{"formula": "Sc2CSe", "sg": "#160", "case": "neutral Sc vacancy (3-fold site), 28-site supercell", "xc": "PBE", "average outward displacement of the defect's nearest neighbors [Å]": 1.847, "maximum host-atom displacement Δr_max [Å]": 2.374}
{"formula": "Hg2SSe", "sg": "#156", "case": "neutral O interstitial defect, 36-site supercell", "xc": "PBE", "maximum host-atom displacement Δr_max [Å]": 0.681}
{"formula": "NbTa3N4O4", "sg": "#8", "xc": "vdW-DF-cx", "mixing energy relative to TaNO and NbNO in the C2/m structure [meV atom⁻¹]": 3.893}
{"formula": "ferroelectric NbLiO3", "case": "neutral Li vacancy, 40-site supercell", "xc": "PBE", "M_tot per cell [μ_B]": 1, "maximum atom-resolved spin moment [μ_B]": 0.094}
{"formula": "MnBa2O3", "sg": "#15", "xc": "PET-OMat-S (machine-learned potential)", "remark": "not the ground state", "atomic volume [A^3/atom]": 19.0, "observed": "MnBa2O3 (Cc): volume 17.88 Å³/atom (diffraction)"}
{"formula": "B2 AlPd (110)", "sg": "#221", "case": "slab thickness = 8.7 Å", "xc": "PET-OMat-S (machine-learned potential)", "γ_surf [J m⁻²]": 1.07}
{"formula": "WHfN2O2", "sg": "#12", "xc": "PBEsol", "volumetric mass density [g/cm^3]": 8.566, "mean nearest-neighbor separation [Å]": 1.934, "lattice constant a [Å]": 13.05, "b-axis lattice constant [Å]": 3.901, "c-axis length [Å]": 6.734, "β (conventional cell) [degrees]": 107.1}
{"formula": "Ge2SeTe", "sg": "#8", "xc": "PBEsol", "remark": "doubtful", "hole eff. mass (directional harmonic avg.) [m_e]": 0.075}
{"formula": "MoWO6", "sg": "#26", "case": "2D sheet, 1 monolayer", "xc": "HSE06@PBE", "calculated bandgap energy [eV]": 2.79}
{"formula": "Cu2ThSi2", "sg": "#139", "xc": "AM05", "near-Fermi-level density of states (DOS, window half-width ≈ 0.4 eV) [states/eV per atom]": 0.306}
{"formula": "SbTaS2Se2", "sg": "P-6m2", "case": "I substituting for S, 25% I", "xc": "PBE+D3(BJ)", "lattice constant a [Å]": 3.515, "c-axis length [Å]": 12.93, "⟨d⟩ from the doped site to its 3 NNs [Å]": 3.238, "ΔV_atom/V_atom [%]": 5.718}
{"formula": "fluorite-type CoSi2", "case": "substitutional Zn impurity at the Co site, 1 of 8 replaced", "xc": "LAK", "remark": "doubtful: it includes the strain energy of another functional's geometry", "substitution energy [eV]": 1.85}
{"formula": "Ti2N2O", "sg": "#36", "case": "substitutional F impurity at the O site, 1 of 6 replaced", "xc": "r2SCAN", "lattice constant a [Å]": 10.07, "b-axis lattice constant [Å]": 6.068, "c-axis length [Å]": 5.435, "⟨d⟩ from the doped site to its 2 NNs [Å]": 1.949, "ΔV_atom/V_atom [%]": 1.154}
{"formula": "Hf4ZrSe10", "sg": "C2/m", "case": "sheet, 2 layers", "xc": "LDA", "remark": "doubtful", "effective mass of electrons [m_e]": 0.33}
{"formula": "ZrHf3SSe7", "sg": "#8", "xc": "PET-MAD-S 1.6+D3(BJ) (machine-learned potential)", "remark": "without LO-TO splitting", "highest phonon wavenumber at q = 0 (without LO–TO splitting) [cm⁻¹]": 290}
{"formula": "wurtzite LiCl (10-10)", "case": "slab thickness = 13.6 Å", "xc": "r2SCAN", "remark": "doubtful: it includes the strain energy of another functional's geometry", "γ_surf [J m⁻²]": 0.25}
{"formula": "InAlAsSb", "sg": "R3m", "case": "(11-20) surface, 4.4 Å film", "xc": "SCAN", "IP [eV]": 5.34}
{"formula": "3C-GaP (110)", "case": "slab thickness = 11.5 Å", "xc": "MACE-MPA-0+D3(BJ) (machine-learned potential)", "γ_surf [J m⁻²]": 1.01, "observed": "surface energy 1.9 J/m² (zinc-blende, (110) face)"}
{"formula": "AlNbTa2CN3", "sg": "#25", "xc": "PBE", "remark": "doubtful: the cell and its end members may not have kept one structure", "mixing energy relative to Nb3AlCN3 and Ta3AlCN3 in the Pmm2 structure [meV atom⁻¹]": -19.73}
{"formula": "SnMg", "case": "slab model of the (100) surface, ~11 Å thick, indexed on the ordered crystal's axes", "xc": "PBE+SOC", "near-Fermi-level density of states (DOS, window half-width ≈ 0.2 eV) [states/eV per atom]": 0.430}
{"formula": "In3ScO6", "sg": "#146", "xc": "PBEsol", "effective mass of electrons [m_e]": 0.25}
{"formula": "HfSi4C5", "sg": "I-4", "case": "(100) surface, 7.1 Å film", "xc": "PBEsol", "γ_surf [J m⁻²]": 3.61}
{"formula": "alpha-SnO", "sg": "#129", "xc": "LDA", "near-Fermi-level density of states (DOS, window half-width ≈ 0.4 eV) [states/eV per atom]": 0.068, "polycrystalline shear modulus in the Voigt-Reuss-Hill approximation [GPa]": 31.65, "E_VRH [GPa]": 77.67, "elastic stiffness c11 [GPa]": 108.8, "elastic stiffness c12 [GPa]": 91.33, "elastic stiffness c13 [GPa]": 14.60}
{"formula": "fluorite CaF2 (110)", "case": "slab thickness = 9.4 Å", "xc": "LDA", "E_vac − E_CBM [eV]": 1.13}